| formula | symmetry | system | functional | remark | result | measured |
|---|---|---|---|---|---|---|
| Na3YP2O8 | C2/m | - | DFT-PBEsol | - | Voigt–Reuss–Hill shear modulus 33.97 GPa; Hill Young's modulus E_H 86.54 GPa; VRH Poisson's ratio 0.274; aggregate compressional wave velocity V_P 5.748 km/s; speed of sound (shear waves, polycrystal) 3.207 km/s | - |
| Cl6Li2PbSn | R3 | - | DFT-r2SCAN | without LO-TO splitting | highest optical phonon frequency at Γ 281 1/cm | - |
| Cd3MgS3Se | P3m1 | biaxially strained by +2.4% in the (0001) plane, cell otherwise fixed | PET-MAD-S 1.6 (machine-learned potential) | - | strain energy 11.29 meV per atom; mean in-plane normal stress in the tension-positive convention 2.825 GPa | - |
| chalcopyrite AuInS2 | - | keeping the AgInS2 lattice | DFT-r2SCAN | without LO-TO splitting | highest optical phonon frequency at Γ 305 1/cm | - |
| Na2SrSnCl6 | R3 | - | DFT-HSE06 | - | cell parameter a 7.228 Å; lattice parameter c 19.13 Å; mass density 2.676 g/cm³; average nearest-neighbour interatomic distance 2.800 Å | - |
| Mg2PbSiBi4 | I-4 | - | DFT-r2SCAN | without LO-TO splitting | highest optical phonon frequency at Γ 294 1/cm | - |
| CdLiO4P | I-4 | - | DFT-PBEsol | - | average electron effective mass 0.55 m_0 | - |
| CoPtRuW | Pmmm | - | DFT (LDA) | - | calculated electronic band gap 0.00 eV | - |
| Pb7Se2Te5 | C2/m | - | DFT-HSE06 | - | calculated E_g (direct) 0.983 eV | - |
| GaO4Sr2 | I4/mmm | - | rMS-RPBEl | - | enthalpy of formation -2.05 eV per atom | - |
| FeNi5 | P2/m | - | DFT-PBEsol | - | magnetic moment 0.99 μB per atom | - |
| Ba3Lu2O6 | I4/mmm | - | DFT-r2SCAN | - | mass density 7.201 g/cm³; average nearest-neighbour interatomic distance 2.264 Å; cell parameter a 4.296 Å; lattice parameter c 21.44 Å; average of the 5 shortest interatomic distances from the Lu site 2.158 Å | - |
| O3ScV | R3c | - | MACE-MPA-0 (machine-learned potential) | - | volume 11.3 Å3/atom | - |
| AlGa2N2P | P3m1 | biaxially strained by +2% in the (11-20) plane, cell otherwise fixed | DFT-HSE06 | - | calculated electronic band gap 0.00 eV | - |
| AlBr4Cu | I-4 | - | DFT-r2SCAN | - | enthalpy of formation -1.12 eV per atom | - |
| Al3PSb2 | I-4m2 | under biaxial strain of +1% in the (110) plane | DFT-PBEsol | - | calculated electronic band gap 0.71 eV | - |
| AsBr5Rb2 | I4mm | - | M06-SX | - | calculated electronic band gap 3.65 eV | - |
| MnFe2Si | Fm-3m | +1.6% biaxial strain in the (110) plane, other dimensions held | DFT-r2SCAN | doubtful | lowest zone-center optical phonon frequency (negative if imaginary) 211.8 1/cm | - |
| AgBrCl3Na3 | Pm-3m | - | WC | doubtful | hole conductivity effective mass (directional harmonic mean) 0.794 m_0 | - |
| Al4GeO8 | C2/m | +2% [100] uniaxial strain, lateral dimensions fixed | DFT-PBEsol | without LO-TO splitting | highest optical phonon frequency at Γ 865 1/cm | - |
| Ga2AlBAs4 | P-42m | - | DFT-r2SCAN | - | enthalpy of formation -0.29 eV per atom | - |
| F5PdRb2 | P4/mmm | under biaxial strain of -1.2% in the (100) plane | DFT-PBEsol | without LO-TO splitting | highest optical phonon frequency at Γ 547 1/cm | - |
| NbS2Se2Ta | P3m1 | - | r2SCAN+rVV10 | - | enthalpy of formation -1.09 eV per atom | - |
| Sn2Zn | C2/m | - | DFT-r2SCAN | - | average of the 12 shortest interatomic distances from the Zn site 3.138 Å | - |
| As4HfZr2 | I-42d | - | DFT-PBEsol | - | enthalpy of formation -0.96 eV per atom | - |
| Ni2PtSi4 | R-3m | pressure: 6 GPa | DFT-r2SCAN | - | volume 13.1 Å3/atom | - |
| C4CaY | Cmmm | uniaxially strained by +3% along [001] | DFT-r2SCAN | - | cell parameter a 5.253 Å; cell parameter along the b axis 6.252 Å; lattice parameter c 5.439 Å; mass density 3.292 g/cm³; average nearest-neighbour interatomic distance 1.678 Å; shortest bond length from Y to its first coordination sphere 2.485 Å | - |
| In2Al4P5As | P3m1 | - | DFT-r2SCAN | - | low-frequency dielectric constant 10.5 | - |
| MgYScPt2 | I-4m2 | +0.5% biaxial strain in the (001) plane | DFT-HSE06 | - | volume 20.9 Å3/atom | - |
| InN8Sc7 | Cmmm | - | DFT-PBEsol | - | hole conductivity effective mass (directional harmonic mean) 0.378 m_0; Voigt–Reuss–Hill shear modulus 151.0 GPa; Hill Young's modulus E_H 364.9 GPa; VRH Poisson's ratio 0.208; aggregate compressional wave velocity V_P 9.086 km/s | - |
| Se2Ta | R-3m | uniaxially strained by -1.5% along [11-20] | HSE06+D3(BJ) | - | calculated electronic band gap 0.00 eV | unstrained Se2Ta (P63/mmc): band gap = 0 eV (a metal, no gap) |
| O2Ti | P2_1/c | - | DFT-PBEsol | - | volume 24.1 Å3/atom | O2Ti (P42/mnm): volume = 10.41 Å³/atom (diffraction) |